## Nb5 Si6 V5 (Pm)
r²SCAN results
magnetic polarization J: 0.066 T
electron spin polarisation at εF: 8 %

## CeMnNi4 (F-43m)
r²SCAN results
magnetic polarization J: 0.71 T
electron spin polarisation at εF: -49 %
observed: saturation moment per atom = 0.8233 μB (cubic MgCu4Sn-type, 2 K, magnetization)

## Cr5O8 (C2/m)
r2SCAN+U results
magnetic polarization J: 0.73 T
electron spin polarisation at εF: 100 %

## RbCr2SnO8 (C2/m)
r2SCAN+U results
magnetic polarization J: 0.059 T
electron spin polarisation at εF: 100 %

## Ba6P2NS (P21/c)
r2SCAN+rVV10 results
magnetic polarization J: 0.035 T
electron spin polarisation at εF: 89 %

## Hg1 O6 Pd1 Rh2 (Cmmm)
r²SCAN results
magnetic polarization J: 0.13 T
electron spin polarisation at εF: -46 %

## Am1 K6 O6 (R-3)
r²SCAN results
magnetic polarization J: 0.14 T

## Mg2 O11 P3 V1 (P2_1/c)
r2SCAN+U results
magnetic polarization J: 0.12 T

## Fe1 Nb1 Ti3 (C2/m)
r²SCAN results
magnetic polarization J: 0.032 T
electron spin polarisation at εF: -6 %

## Mn2BrF3 (P-3m1)
r2SCAN+U+rVV10 results
magnetic polarization J: 1.09 T

## Ti4CrBi2 (I4/mcm)
r²SCAN results
magnetic polarization J: 0.017 T
electron spin polarisation at εF: 30 %

## Rb3Na2PuF9 (P-3m1)
r2SCAN+U results
magnetic polarization J: 0.17 T